We ran r²SCAN on BeEu2Si3 (No. 44) and found that its largest atomic moment is 6.74 μB, its magnetisation is 0.00 T, its size of the spin polarisation at Fermi level is 0.0 % and its lead of parallel spins over the best other order is -14 meV per magnetic atom. In the lab, N3Na3W (Cc) shows a volume of 15.37 Å³/atom (293 K, diffraction). When N3Na3W (No. 7) is calculated with r²SCAN, the volume is 16 Å³/atom. Measurements on LaB6 (Pm-3m) find a Young's modulus of 479 GPa (298 K). When LaB6 (Pm-3m) is calculated with GGA-PBE, the shear modulus is 129.8 GPa and the Young's modulus is 312 GPa. We ran r²SCAN on copper disulfide (No. 62) and found that its net moment is 0.0 μB/atom. When CaCs6P2Te (No. 166) is calculated with GGA-PBE, the energy of formation is -0.5 eV/atom. When lithium nickel vanadate (No. 74) is calculated with r²SCAN+U, the net moment is 0.0 μB/atom. We ran r²SCAN+U on FeI4Ti (No. 164) and found that its largest atomic moment is 3.65 μB, its magnetisation is 0.00 T and its lead of parallel spins over the best other order is -5 meV per magnetic atom. When Rb2CuC3 (R3m) is calculated with HSE, the calculated least direct gap is 3.90 eV, the density is 2.61 g/cm³ and the energy above competing phases is 322 meV/atom. When C2O6Rb2Zn (No. 166) is calculated with r²SCAN, the volume is 13 Å³/atom. We ran r²SCAN+D4 on Cl6F6S2 (No. 1) and found that its volume is 21 Å³/atom. When KNiPS4 (No. 136) is calculated with r²SCAN+rVV10, the energy of formation is -0.7 eV/atom. When scandium thiophosphate (No. 12) is calculated with r²SCAN+rVV10, the net moment is 0.0 μB/atom. We ran r²SCAN on H7Ti4 (No. 215) and found that its volume is 8 Å³/atom. When Br3Cl2InPb2 (No. 108) is calculated with HSE, the calculated band gap is 3.4 eV. When Ca2ClP (No. 166) is calculated with r²SCAN+rVV10, the net moment is 0.0 μB/atom. When Ba2H6Pt (No. 139) is calculated with HSE, the volume is 15 Å³/atom.